First-principles data

[DFT (PBEsol)] Ga2AlBN4 (P-42m), (001) in-plane biaxial strain of +1.5%: volume = 10 Å³ per atom
[PET-OMAD-S (machine-learned potential)] FeSi-type ruthenium monosilicide: volume = 13 Å³ per atom
[GFN1-xTB (tight binding)] alpha-tin, (001) in-plane biaxial strain of -0.5%: volume = 34 Å³ per atom; vs experiment: unstrained Sn (Fd-3m): volume = 34.19 Å³/atom (diffraction)
[GFN1-xTB (tight binding)] wurtzite boron arsenide (P63mc): volume = 13 Å³ per atom; vs experiment: BAs (F-43m): volume = 13.63 Å³/atom (diffraction)